DFT results

Cd3SSe2 in I-4m2; SevenNet-0 (machine-learned potential); average volume per atom 29 Å³ per atom
InSbTe4 in Cmmm; GGA-PBEsol; average volume per atom 35 Å³ per atom
ordered Ge0.25Si0.75 in P-4m2, tetragonal, +3% (100) biaxial strain; Tersoff (force field); average volume per atom 22 Å³ per atom
ordered Ge0.875Si0.125 in Cm, monoclinic; GGA-PBEsol; average volume per atom 22 Å³ per atom
LaIrGe3 in I4mm; GGA-PBEsol; average volume per atom 20 Å³ per atom
MoSnS4 in P-6m2, hexagonal; optB88-vdW; average volume per atom 21 Å³ per atom
DyLiSe2 in R-3m, rhombohedral; GGA-PBEsol; average volume per atom 22 Å³ per atom
ordered SnS0.5Se0.5 in P4/mmm, tetragonal; r²SCAN; average volume per atom 26 Å³ per atom
HfTiNi2Sn2 in Pmn21, +1.5% biaxial strain in the (100) plane; GGA-PBE; average volume per atom 19 Å³ per atom
HfSnSi2O8 in Pm, monoclinic; MACE-MPA-0 (machine-learned potential); average volume per atom 10 Å³ per atom
Ti2NiMnO6 in R3, rhombohedral; GGA-PBEsol (remark: not the ground state); average volume per atom 10 Å³ per atom
awaruite (FeNi3); LDA; average volume per atom 10 Å³ per atom; vs measured: volume 11.14 Å³/atom (diffraction)